Sr3Sn2O7 (Cmcm): calculated and measured properties

### Volume
| source | value | notes |
|---|---|---|
| SevenNet-0 (machine-learned potential) | 14.72 Å³/atom | calculated |
| DFT-PBEsol | 14.13 Å³/atom | calculated |
| MACE-MPA-0 (machine-learned potential) | 14.67 Å³/atom | calculated |
| r2SCANh | 14.07 Å³/atom | calculated |
| DFT-HSE06 | 14.13 Å³/atom | calculated |
| rigid-ion Morse (force field) | 14.37 Å³/atom | calculated |
| r2SCAN+rVV10 | 14.07 Å³/atom | calculated |
| DFT-r2SCAN | 14.2 Å³/atom | calculated |
| lab | 14.12 Å³/atom | diffraction |